| formula | symmetry | expt. | functional | result |
|---|---|---|---|---|
| Li4SnS4 | P2221 | - | r²SCAN | net magnetization 0.00 Bohr magnetons per atom |
| ordered Cs$_{0.5}$K$_{0.5}$O | Imm2 | - | r²SCAN | net magnetization 0.00 Bohr magnetons per atom |
| Co11VO16 | R-3m | - | r2SCAN+U | density 5.90 g/cm^3; energy relative to competing phases 28 meV atom⁻¹ |
| Mn$_{3}$Zn$_{2}$O$_{5}$ | Cm | - | r2SCAN+U | density 4.93 g/cm^3; energy relative to competing phases 14 meV atom⁻¹ |
| RuCoLaSi$_{2}$ | I$\bar{4}$m2 | - | r²SCAN | mean atomic volume 17.0 Å^3/atom |
| ScTeI | Pmmn | - | rev-vdW-DF2 | density 4.99 g/cm^3; energy relative to competing phases 7 meV atom⁻¹ |
| V$_{2}$NaKO$_{6}$ | C2/c | - | PBE | density 2.73 g/cm^3; energy relative to competing phases -13 meV atom⁻¹; cohesive energy of the solid 5.51 eV per atom |
| IrTlTeCl$_{2}$ | Pnma | - | r2SCAN+rVV10 | E$_{form}$ -0.78 eV per atom |
| ordered W$_{0.5}$Mo$_{0.5}$Br$_{3}$ | P$\bar{6}$2m | - | r2SCAN+U+rVV10 | E$_{form}$ -0.75 eV per atom |
| NiBr2 | I41/amd | - | constrained RPA (on PBEsol's bands without spin) | cRPA Hubbard U for the frontier d bands 3.8 eV; constrained-RPA Hund's rule coupling in the frontier d manifold 0.45 eV; cRPA U/W ratio of the frontier d bands 1.67; ratio of the intersite electron-transfer energy cost to the hopping-induced orbital broadening 1.95 |
| Ta$_{2}$AsTe | R$\bar{3}$m | - | r2SCAN+rVV10 | net magnetization 0.00 Bohr magnetons per atom |
| YFe2GeSi | I4mm | - | r²SCAN | shear modulus μ 66 GPa; Young's modulus 168 GPa |
| ThMn2Si2 | I4/mmm | - | PBE | density 8.00 g/cm^3; energy relative to competing phases -85 meV atom⁻¹; cohesive energy of the solid 5.25 eV per atom; electronic density of states at the Fermi level N(E$_{F}$) 0.22 per eV per atom |
| FeCrO$_{4}$H$_{2}$ | P2$_{1}$/c | - | r²SCAN | largest atomic magnetic moment 3.85 μB; magnetisation μ$_{0M}$ 0.00 T; energy of the lowest non-ferromagnetic order relative to the ferromagnetic state -142 meV per magnetic atom |
| YRh4Si2 | P42/mnm | - | PBE | density 8.44 g/cm^3; energy relative to competing phases 65 meV atom⁻¹; cohesive energy of the solid 6.06 eV per atom; electronic density of states at the Fermi level N(E$_{F}$) 0.51 per eV per atom |
| silicon carbide (SiC) | Imm2 | - | PBE | net magnetization 0.00 Bohr magnetons per atom |
| SrNi4O5 | R-3m | - | r²SCAN | net magnetization 0.00 Bohr magnetons per atom |
| MgHfF6 | P42/m | - | r²SCAN | mean atomic volume 10.9 Å^3/atom |
| PtTl$_{2}$Cl$_{4}$ | P4/mmm | - | r2SCAN+rVV10 | E$_{form}$ -0.97 eV per atom |
| monoclinic lithium metaborate | - | - | PBEsol | PBEsol orientation-averaged coefficient of linear thermal expansion α at 300 K in the full quasiharmonic approximation 17.3 ppm/°C; magnitude ratio of negative to positive mode contributions to the CTE at 300 K (PBEsol) 5 % |
| AlBe$_{2}$AgTe$_{4}$ | I$\bar{4}$ | - | r2SCAN+rVV10 | mean atomic volume 26.0 Å^3/atom |
| zirconium nitride bromide (ZrNBr) | R$\bar{3}$m | ZrNBr (Pmmn): volume = 21.37 Å³/atom (diffraction) | r2SCAN+rVV10 | mean atomic volume 18.7 Å^3/atom |
| cementite-type Pd$_{3}$P | - | - | PBE | E$_{form}$ -0.49 eV per atom |
| GaAgLiF$_{6}$ | C2/c | - | r²SCAN | E$_{form}$ -2.43 eV per atom |